Within BLYP, the thallium iridium chromium oxide TlIrCrO₆ (space group P312, trigonal) (remark: doubtful) is found to have a net spin moment of 0.04 μ_B/atom.
Within v2-sregTM, the Pt-Co-Al compound Pt₄CoAl₅ (space group P4/mmm, tetragonal) is found to have a net spin moment of 0.08 μ_B/atom.
Within SOGGA11, uranium digermanide (space group Cmmm, orthorhombic) (+4.5% biaxial strain parallel to (100), zero out-of-plane strain) is found to have a net spin moment of 0.59 μ_B/atom. As measured, unstrained UGe2 (orthorhombic, ferromagnetic, Cmmm) has a saturation moment per atom of 0.4667 μB.
Within AM05, the Ni-Au compound NiAu (space group R3̄m, rhombohedral) is found to have a net spin moment of 0.21 μ_B/atom.
Within DFT-r2SCAN, the Ir-Ni compound IrNi₅ (space group P6̄2m, hexagonal) (+1.5% biaxial strain parallel to (0001), zero out-of-plane strain) is found to have a net spin moment of 0.79 μ_B/atom.
Within DFT-HSE06, the thallium manganese tin fluoride Tl₄MnSnF₁₂ (space group R3̄m, rhombohedral) (at p = 4 GPa) is found to have a net spin moment of 0.17 μ_B/atom.
the Mn-Cu-Al compound Mn₃CuAl₄ (space group Pmmm, orthorhombic) (-2.4% (001) biaxial strain) was studied in DFT-PBEsol, where its net spin moment equals 0.61 μ_B/atom.
the cobalt nickel zinc oxide CoNiZnO₄ (space group Imma, orthorhombic) (at p = 10 GPa) was studied in DFT-PBEsol, where its net spin moment equals 0.14 μ_B/atom.
Within DFT-HSE06, Mn2CoN (space group P-6m2) (on the lattice of Mn2IrN) is found to have a net spin moment of 2.04 μ_B/atom.
K₂MnGeF₆ (space group R3̄, rhombohedral) (120° spin spiral) was studied in DFT-HSE06, where its net spin moment equals 0.00 μ_B/atom.
the Ti-Mn-Au compound TiMnAu₆ (space group C2/m, monoclinic) was studied in DFT-r2SCAN, where its net spin moment equals 0.61 μ_B/atom.
Cs₂NaFeClF₅ (space group I4mm, tetragonal) was studied in optB88-vdW, where its net spin moment equals 0.50 μ_B/atom.
the Mn-Ir-Co-Sn compound MnIrCoSn (space group F4̄3m, cubic) was studied in LDA (VWN), where its net spin moment equals 1.25 μ_B/atom.
the manganese copper germanide Mn₂Cu₃Ge (space group P6₃/mmc, hexagonal) was studied in WC (remark: not the ground state), where its net spin moment equals 1.19 μ_B/atom.
Within DFT-r2SCAN, the iron gallium carbide Fe₂GaC (space group P6̄m2, hexagonal) (-3% biaxial strain parallel to (101̄0), zero out-of-plane strain) is found to have a net spin moment of 0.00 μ_B/atom.
the barium manganese oxide Ba₂MnO₃ (space group P3̄m1, trigonal) (at p = 16 GPa) was studied in DFT-PBEsol, where its net spin moment equals 0.76 μ_B/atom.
Within DFT-PBEsol, Sc₃Ti₃FeBiSb (space group P6̄2c, hexagonal) is found to have a net spin moment of 0.24 μ_B/atom.
Within DFT-r2SCAN, the manganese copper antimonide MnCu₅Sb (space group P4/mmm, tetragonal) is found to have a net spin moment of 0.63 μ_B/atom.
Within DFT (LDA), KRuO3 (space group P21/c) (remark: doubtful: the k-mesh, or the interpolation on it, may be too coarse) is found to have a net spin moment of 0.05 μ_B/atom.
Within DFT-PBEsol, the strontium cobalt aluminum oxide SrCoAlO₆ (space group P3̄1c, trigonal) (remark: doubtful: two programs disagree under PBEsol) is found to have a net spin moment of 0.44 μ_B/atom.
the Ti-Os-Fe-Al compound TiOsFeAl (space group F4̄3m, cubic) (+1.2% (001) biaxial strain) was studied in DFT-PBEsol, where its net spin moment equals 0.21 μ_B/atom.
the iron rhodium silicide Fe₂Rh₅Si (space group Pbam, orthorhombic) was studied in DFT-HSE06, where its net spin moment equals 1.31 μ_B/atom.
AlB2-type chromium diboride (space group P6/mmm, hexagonal) (+3% (0001) biaxial strain) was studied in LDA (VWN), where its net spin moment equals 0.00 μ_B/atom.
dicobalt silicide (space group P6̄2m, hexagonal) was studied in DFT-PBEsol, where its net spin moment equals 0.38 μ_B/atom.